DFT results

- α-Zr: PBEsol resistivity from phonons at 300 K (in the basal plane) 54.01 μΩ cm, resistivity from phonons at 300 K (along c) 44.99 μΩ cm, electron-phonon coupling constant λ 0.748, electrons' mean free path at 300 K 3.097 nm; vs experiment: resistivity 42.4 μΩ cm (295 K), resistivity 42.1 μΩ cm (α, hcp, 293 K), electron–phonon coupling constant 0.41 (empirical value)
- alpha-CuInSe₂: PBEsol shear modulus (Hill average) 22.49 GPa, Young's modulus (Hill average) 60.29 GPa, elastic constant C11 80.45 GPa, elastic constant C12 53.94 GPa, elastic constant C13 54.05 GPa, elastic constant C33 81.21 GPa; vs experiment: shear modulus 21.81 GPa (polycrystal, 295 K, from pulse-echo speeds of sound), Young's modulus 58.94 GPa (polycrystal, 295 K, from pulse-echo speeds of sound)
- ordered AlAs₀.₅Sb₀.₅ (P-4m2), +1% biaxial strain in the (001) plane: PET-OMat-S (machine-learned potential) lowest optical phonon at the zone centre (negative if imaginary) 78.66 cm⁻¹
- fcc Ca (Fm-3m), at 1.5 GPa: WC (remark: doubtful: the average over energy may be far from the value at the Fermi level itself, and can even change the other way) density of states within about 0.2 eV of the Fermi level 1.225 states/eV per atom
- AlIn₂P₂As (I-4m2): PBE formation energy -0.4 eV/atom
- 2H-SiC (P6₃mc), +1% biaxial strain in the (0001) plane: PBEsol calculated band gap 2.2 eV; vs experiment: unstrained SiC (2H, P63mc): band gap 3.3 eV (298 K, indirect, approximate)
- hcp Cd: r²SCAN (remark: doubtful: it relaxed to a cell whose proportions differ from the given one's by over 8%) elastic Debye temperature 175.0 K; vs experiment: Debye temperature 209 K (A3)
- WRe (Pm-3m): revPBE formation energy 0.1 eV/atom